Simulation summary

Crystal, Symmetry, Case, Method, Result, observed
Bi15ScO24, Pm, -, r2SCAN meta-GGA, density 8.79 g/cm³; energy above competing phases 42 meV/atom; cohesive energy 4.06 eV/atom, -
Lu6Al2C, "Fm-3m, No. 225", (100) facet, r²SCAN+rVV10, surface energy 1.4 J/m2, -
HgCdTe2, R3m, interstitial F, r²SCAN+rVV10, binding energy of one added F atom 2.27 eV; volume that one added F atom takes up -4.7 Å³; change of the cell's net moment with one F atom added 0.00 μB, -
ThCu2Zn9, "I4_1/amd, No. 141", -, r2SCAN meta-GGA, shear modulus 73 GPa; Young's modulus 180 GPa, -
HoMgGe, "P-62m, No. 189", -, linear response in LDA, largest Stoner factor 0.70, -
Cu2GeSeS2, "Cc, No. 9", -, HSE06 hybrid DFT, theoretical least direct gap 1.05 eV; theoretical band gap with spin-orbit coupling 1.05 eV, -
MgCdZn2Te4, I-42m, -, "derived from HSE06, and from the study of doping limits (r²SCAN, against HSE06's band edges)", span between the two doping limits 2.25 eV, -
Ce2Ni12P7, "P-6, No. 174", -, r2SCAN meta-GGA, formation energy -0.8 eV/atom, -
Sc2PdCu, "P4/mmm, No. 123", (103) facet, r2SCAN meta-GGA, surface energy 1.5 J/m2, -
SnO2, "Pbcn, No. 60", -, r2SCAN meta-GGA, shear modulus 96 GPa; Young's modulus 248 GPa, "SnO2 (P42/mnm): shear modulus 98 GPa (polycrystal, ultrasonic), Young's modulus 263 GPa (298 K)"
Bi3Sb, "R3m, No. 160", -, r2SCAN meta-GGA, volume 36 Å³/atom, -
alpha'-Sr2SiO4, "Pnma, No. 62", -, r2SCAN meta-GGA, formation energy -3.3 eV/atom, "formation enthalpy -2305 kJ/mol, or -3.413 eV/atom (orthorhombic, 298 K)"
δ-SrSiO3, -, Be_{i} center, r2SCAN meta-GGA, volume that one added Be atom takes up 24.6 Å³; change of the cell's net moment with one Be atom added 0.00 μB, -
Hf2Se3, Cc, -, r²SCAN+rVV10, bulk modulus 79 GPa, -
ThSi, "Pnma, No. 62", -, r²SCAN+rVV10, volume 24 Å³/atom, volume 24.08 Å³/atom (diffraction)
Li2CaSiO4, "I-42m, No. 121", -, r2SCAN meta-GGA, depth of the self-trapped hole's level 2.28 eV; hole self-trapping energy 0.727 eV, -